With HSE06, we obtain for InGaSb2O8 in P-1 a computed electronic band gap of 2.94 eV.
With RS-DDH, we obtain for BaYAgSTe2 in Cmcm a computed electronic band gap of 1.46 eV.
Calculations on RuSn in Pm-3m with PBEsol yield a computed electronic band gap of 0.00 eV.
Calculations on BaGeAs2O8 in C2/m (biaxially strained by -3% in the (001) plane, cell otherwise fixed) with HSE12s yield a computed electronic band gap of 5.77 eV.
Calculations on Al6P2AsSb3 in P3m1 ((11-20)-plane biaxial strain: +3%) with HSE06 yield a computed electronic band gap of 0.70 eV.
Calculations on Co3IrSb4Te4 in R3 with ωB97X yield a computed electronic band gap of 4.75 eV.
With SCAN, we obtain for BaMgYWO6 in Cm a computed electronic band gap of 0.00 eV.
Calculations on Sr4Te3 in R-3m (+2% uniaxial deformation along [11-20]) with r2SCAN yield a computed electronic band gap of 0.00 eV.
Calculations on HfZr2Co3Zn3In3 in Imm2 with AM05 yield a computed electronic band gap of 0.00 eV.
Calculations on TiSi2C3 in P3m1 with TM yield a computed electronic band gap of 1.22 eV.
With r2SCAN, we obtain for ordered RbMg0.5Cd0.5F3 in Fm-3m a computed electronic band gap of 5.99 eV.
Calculations on zinc-blende BeS in F-43m with HSE06 yield a computed electronic band gap of 4.15 eV. Experimentally, BeS (F-43m) has a band gap of 5.5 eV.
Calculations on Ti3Zn2Ga in P-3m1 (with the lattice vectors of Sc3Zn2Ga) with BEEF-vdW yield a computed electronic band gap of 0.00 eV.
With TASK, we obtain for Bi2AsN in P4/mmm a computed electronic band gap of 0.00 eV.
Calculations on Ba2ZrSnO6 in Fm-3m (at 4.5 GPa) with HSE06 yield a computed electronic band gap of 6.21 eV. Measurements on BaZr0.5Sn0.5O3 (alloy, Pm-3m) at ambient pressure find a band gap of 4.2 eV (UV-vis diffuse reflectance at room temperature).
Calculations on V3Se in Pm-3n with HSE03 yield a computed electronic band gap of 0.00 eV.
Calculations on NbCu2 in I4/mmm (with the lattice vectors of NbNi2) with HSEsol yield a computed electronic band gap of 0.00 eV.
With PBEsol, we obtain for C54 TiGe2 in Fddd (-1.5% uniaxial strain along [001], other dimensions held) a computed electronic band gap of 0.00 eV. When unstrained TiGe2 (Fddd) is measured, the band gap is 0 eV (metallic, no gap).
Calculations on LiCuSc2Se4 in I-42m with HSE06 yield a computed electronic band gap of 2.63 eV.
With HSE06, we obtain for Zn2HfSnO6 in R3 a computed electronic band gap of 4.26 eV.
Calculations on Se in C2/m (at 1 GPa) with LDA yield a computed electronic band gap of 0.20 eV. In experiments on Se (P3121) at ambient pressure, the band gap is 1.8 eV (0 K).
With HSE06, we obtain for K3LuV2O8 in P-3m1 a computed electronic band gap of 5.12 eV.
Calculations on RbBa2SbO in P4/mmm with LDA yield a computed electronic band gap of 0.00 eV.
With HSE06, we obtain for LaNi2B2C in I4/mmm (with the lattice vectors of LaIr2B2C) a computed electronic band gap of 0.00 eV.